First-principles data

Q: What does PBE give for Mg3CdZn2O6 in P3m1, no. 156?
A: The electron effective mass is 0.29 m_0.

Task: estimate the SCAN result for a 2D sheet of TiSn2S6.
Answer: ionization potential (IP) 6.71 eV

Q: What does PET-OMat-S (machine-learned potential) give for lanthanum hexaboride (LaB6) in Pm-3m, no. 221 (uniaxial strain ∥ [001]: -0.75%)?
A: The volume is 10.2 Å³/atom.
Measurements on unstrained LaB6 (Pm-3m) find a volume of 10.26 Å³/atom (diffraction).

Task: estimate the PET-MAD-S 1.6 (machine-learned potential) result for AgSiF6 in P-1, no. 2.
Answer: volume 12.2 Å³/atom